{"formula": "monoclinic Ru2P2SeS", "sg": "No. 4", "xc": "DFT-PBEsol", "volume [Å³/atom]": 15.4}
{"formula": "monoclinic Pb2Cd2SnSe5", "sg": "No. 8", "case": "with the lattice vectors of Pb2Cd2ZnSe5", "xc": "DFT-HSE06", "theoretical smallest direct gap [eV]": 1.379}
{"formula": "trigonal Cs2LiCrH6", "sg": "No. 164", "xc": "MACE-MPA-0 (machine-learned potential)", "shear modulus (Hill average) [GPa]": 6.93, "Young's modulus (Hill average) [GPa]": 18.29, "elastic constant C11 [GPa]": 25.03, "elastic constant C12 [GPa]": 16.53, "elastic constant C13 [GPa]": 2.67, "elastic constant C33 [GPa]": 63.01}
{"formula": "monoclinic CuSn2Sb3", "sg": "No. 8", "case": "+1% equibiaxial strain in (001)", "xc": "vdW-DF", "density of states within about 0.4 eV of the Fermi level [states/eV per atom]": 0.224}
{"formula": "trigonal SrPb2Te3", "sg": "No. 164", "xc": "HSE06+BSE", "median energy of the optical transitions [eV]": 2.965}
{"formula": "LiO2", "sg": "Pnnm", "xc": "DFT (LDA)", "formation energy [eV/atom]": -1.24}
{"formula": "rhombohedral BaPdCuGa", "sg": "No. 160", "xc": "DFT-HSE06", "formation energy [eV/atom]": -0.54}
{"formula": "rhombohedral NaGeP", "sg": "No. 160", "xc": "DFT-HSE06", "mean electron effective mass [m_e]": 0.28}
{"formula": "Cu5Au5Sn2", "sg": "P2", "case": "at 5 GPa", "xc": "DFT-HSE06", "volume [Å³/atom]": 15.5}
{"formula": "HfTi2VN4", "sg": "Cm", "xc": "DFT-PBEsol", "density [g/cm³]": 8.206, "mean distance to the nearest neighbour [Å]": 2.114, "lattice constant a [Å]": 19.58, "lattice constant b [Å]": 3.024, "lattice constant c [Å]": 5.232, "β of the conventional cell [°]": 95.14}
{"formula": "rhombohedral BaCaZn2", "sg": "No. 160", "xc": "DFT-r2SCAN", "remark": "doubtful: the k-mesh, or the interpolation on it, may be too coarse", "lattice constant a [Å]": 4.476, "lattice constant c [Å]": 23.27}
{"formula": "monoclinic PdCo2Pt5Ni2", "sg": "No. 10", "xc": "DFT-HSE06", "net magnetic moment [μB/atom]": 0.93}
{"formula": "trigonal ZrSnSe2Te2", "sg": "No. 164", "case": "+3% equibiaxial strain in (0001), other strain components zero", "xc": "r²SCAN+D3(BJ)", "mean distance to the nearest neighbour [Å]": 2.843, "shortest distance from Sn to its first shell of neighbours [Å]": 2.934, "longest distance from Sn to its first shell of neighbours [Å]": 2.934}
{"formula": "cubic plutonium monobismuthide (PuBi)", "sg": "No. 225", "xc": "DFT (LDA)", "elastic constant C12 [GPa]": 5.13, "elastic constant C44 [GPa]": 12.15, "largest spin moment on one atom [μB]": 4.880, "Poisson's ratio (Hill average)": 0.292, "longitudinal speed of sound in a polycrystal [km/s]": 2.858, "transverse speed of sound in a polycrystal [km/s]": 1.550, "observed": "ordered moment 0.5 μB (for Pu)"}
{"formula": "orthorhombic Co5Fe3", "sg": "No. 65", "xc": "DFT-PBEsol", "net magnetic moment [μB/atom]": 2.06}
{"formula": "rhombohedral cadmium zirconate (CdZrO3)", "sg": "No. 148", "xc": "MACE-MPA-0 (machine-learned potential)", "shear modulus (Hill average) [GPa]": 38.65, "Young's modulus (Hill average) [GPa]": 105.7, "elastic constant C11 [GPa]": 230.6, "elastic constant C12 [GPa]": 131.5, "elastic constant C13 [GPa]": 84.49, "elastic constant C33 [GPa]": 169.4}